BaInSn in P63mc, #186; hybrid DFT (HSE06); volume 35.3 Å³ per atom
KAg3Se2 in C2/m, #12; DFT (r2SCAN); volume 24.2 Å³ per atom; vs experimental value: volume 23.98 Å³/atom (diffraction)
Li17Sr6Si6 in Fm-3m, #225; DFT (r2SCAN); volume 21.4 Å³ per atom
SrLuCuTe3 in Cmcm, #63; r2SCAN+rVV10; volume 28.6 Å³ per atom
Na2HgSnS4 in Pc, #7; r2SCAN+rVV10; volume 26.8 Å³ per atom
CaZn2O3 in Cmc21, #36; hybrid DFT (HSE06); volume 13.4 Å³ per atom
LiSiON in P3m1, #156; DFT (r2SCAN); volume 9.5 Å³ per atom
SrPtAs in I41md; DFT (r2SCAN); volume 23.2 Å³ per atom
LuScPd2 in Fm-3m, #225; DFT (PBEsol); volume 18.5 Å³ per atom
BiNbO4 in P-1, #2; DFT (r2SCAN); volume 13.8 Å³ per atom; vs experimental value: volume 13.55 Å³/atom (diffraction)
MgTa2O6 in P-31m, #162; PBE0; volume 11.7 Å³ per atom; vs experimental value: MgTa2O6 (P42/mnm): volume 11.38 Å³/atom (diffraction)
CrVO4-type InPO4; DFT (r2SCAN); volume 12.2 Å³ per atom; vs experimental value: volume 11.75 Å³/atom (diffraction)
hexagonal Li2O2 in P63/mmc; optB86b-vdW; volume 8.1 Å³ per atom; vs experimental value: volume 8.37 Å³/atom (diffraction)
cubic Si3N4; hybrid DFT (HSE06); volume 8.2 Å³ per atom; vs experimental value: Si3N4 (P63/m): volume 10.39 Å³/atom (150 K, diffraction)
LiPtH2 in I41/amd; DFT (r2SCAN); volume 8.4 Å³ per atom
In7Te10 in R32, #155; r2SCAN+rVV10; volume 36.3 Å³ per atom; vs experimental value: volume 35.52 Å³/atom (diffraction)
TaReP2 in P-6m2; DFT (r2SCAN); volume 14.8 Å³ per atom
Li2TaP2 in P-3m1, #164; DFT (r2SCAN); volume 15.4 Å³ per atom
double perovskite La2MgTiO6; DFT (r2SCAN); volume 12.2 Å³ per atom; vs experimental value: volume 12.10 Å³/atom (diffraction)
YPd3H in P63/mmc, #194; DFT (r2SCAN); volume 14.5 Å³ per atom
Cs2RbKI4 in R-3m, #166; r2SCAN+rVV10; volume 50.9 Å³ per atom
BaPdH2 in P4/mmm, #123; DFT (r2SCAN); volume 15.4 Å³ per atom
Ni2BeZn in P4/mmm, #123; DFT (r2SCAN); volume 10.1 Å³ per atom
CsInMo2O8 in P-3m1, #164; DFT (r2SCAN); volume 20.2 Å³ per atom